First-principles data

Q: What does GGA-PBEsol give for LuOs2Si2 (I4/mmm)?
A: The calculated energy band gap is 0.00 eV.

Q: What does HSE give for Ca3Bi2 (P-3m1) (remark: doubtful: it relaxed to a cell whose proportions differ from the given one's by over 8%)?
A: The calculated energy band gap is 1.03 eV.

Q: What does HSE give for orthorhombic Ca3 F2 Ge1 (Cmcm) (on the lattice of Ca3SnF2)?
A: The calculated energy band gap is 1.09 eV.

Task: estimate the rev-vdW-DF2 result for tetragonal I4 Si1 (I-42m).
Answer: calculated energy band gap 2.12 eV

Task: estimate the r²SCAN result for cubic Ba2 Fe1 O6 Ti1 (Fm-3m).
Answer: calculated energy band gap 0.00 eV

Task: estimate the r²SCAN result for tetragonal Au1 Cu1 Li1 P1 Se4 (I-4) (+1.5% uniaxial strain along [001], other dimensions held).
Answer: calculated energy band gap 0.68 eV

Q: What does HSE give for hexagonal B1 Ba1 Cd1 F1 O3 (P-6) (on the lattice of BaZnBO3F)?
A: The calculated energy band gap is 4.51 eV.

Experimentally, La1 O3 Sc1 (Pnma) has a band gap of 6.0 eV (onset of optical conductivity).
Task: estimate the DD-r2SCANH result for rhombohedral La1 O3 Sc1 (R3c).
Answer: calculated energy band gap 6.71 eV

As measured, LaOBr (P4/nmm) has a band gap of 5.35 eV (powder, diffuse reflectance).
Task: estimate the r²SCAN result for LaOBr (P4/nmm).
Answer: calculated energy band gap 4.30 eV

Task: estimate the TPSSh result for monoclinic Cd1 Na1 Se2 Tl1 (C2/m) (on the lattice of NaTlCdTe2).
Answer: calculated energy band gap 1.62 eV

In the lab, MgTe (F-43m) shows a band gap of 3.67 eV (2 K).
Q: What does LDA give for MgTe (R-3m)?
A: The calculated energy band gap is 1.97 eV.

Task: estimate the HSE result for orthorhombic Al3 As2 Ga3 P4 (Pmm2).
Answer: calculated energy band gap 2.04 eV

Q: What does BEEF-vdW give for TaNbCu3Al3 (P4mm)?
A: The calculated energy band gap is 0.00 eV.

Task: estimate the HSE result for Mg3Zn3S2Se4 (Cm) (-1% uniaxial strain along [010]).
Answer: calculated energy band gap 2.98 eV

Task: estimate the r²SCAN result for tetragonal ordered NbW<sub>0.5</sub>Mo<sub>0.5</sub> (P4mm).
Answer: calculated energy band gap 0.00 eV

Task: estimate the LDA result for MgZr3 (Fmmm).
Answer: calculated energy band gap 0.00 eV

Q: What does HISS give for CsRbAu2Te2Se4 (C2) (+1% uniaxial strain along [100])?
A: The calculated energy band gap is 2.00 eV.

Task: estimate the r2SCAN-L result for monoclinic ordered Sr<sub>0.5</sub>Ca<sub>0.5</sub>PbTe<sub>0.5</sub>Se<sub>0.5</sub>S (Pm).
Answer: calculated energy band gap 1.88 eV

Task: estimate the TASK result for orthorhombic Ge1 O4 Ti1 (Cmmm) (on the lattice of GeSiO4).
Answer: calculated energy band gap 2.47 eV

Task: estimate the DD-RSH-CAM result for Hf3SnO8 (I-42m).
Answer: calculated energy band gap 6.75 eV

Experimentally, CeCuAl3 (tetragonal BaNiSn3 type, I4mm) has a band gap of 0 eV (metallic, no gap).
Q: What does rev-vdW-DF2 give for CeCuAl3 (Fmm2)?
A: The calculated energy band gap is 0.00 eV.

Task: estimate the PBEsol+SOC result for tetragonal Al4 Cu1 Ir2 Pt1 (P4mm).
Answer: calculated energy band gap 0.00 eV

Task: estimate the HISS result for tetragonal As4 Be1 Cd1 Ge2 (I-4).
Answer: calculated energy band gap 1.38 eV

Task: estimate the OFR2 result for monoclinic Ba1 Hf1 La1 O6 Sr1 (Cm).
Answer: calculated energy band gap 0.00 eV

In experiments on unstrained NbSe2 (P63/mmc), the band gap is 0 eV (a metal, no gap).
Q: What does r2SCAN+D3(BJ) give for 1T-NbSe2 (P-3m1) (+1.5% uniaxial strain along [1-100], other dimensions held)?
A: The calculated energy band gap is 0.00 eV.

Task: estimate the vdW-DF-C09 result for CaYAgIn (F-43m).
Answer: calculated energy band gap 0.00 eV

Task: estimate the HSE result for rhombohedral Rb1 Sb1 Te2 (R-3m).
Answer: calculated energy band gap 1.12 eV

Task: estimate the vdW-DF3-opt1 result for HfZrRu2Sb2 (P-4m2).
Answer: calculated energy band gap 0.00 eV

Task: estimate the HSEsol result for NaGeAs (R3m) (on the lattice of NaGeP).
Answer: calculated energy band gap 1.02 eV

As measured, unstrained As2Se3 (P21/c) has a band gap of 2.1 eV (crystalline).
Q: What does DSH give for monoclinic As<sub>2</sub>Se<sub>3</sub> (-2% uniaxial strain along [001]) (remark: doubtful: the k-points may have missed a band edge, or a crossing of bands)?
A: The calculated energy band gap is 2.11 eV.

Experimentally, Ge1 S1 (orthorhombic, Pnma) has a band gap of 1.8 eV.
Q: What does rMS-RPBEl give for monoclinic Ge1 S1 (P2<sub>1</sub>/m)?
A: The calculated energy band gap is 0.69 eV.

Task: estimate the HSE result for PdPt3S4 (C2/m).
Answer: calculated energy band gap 0.00 eV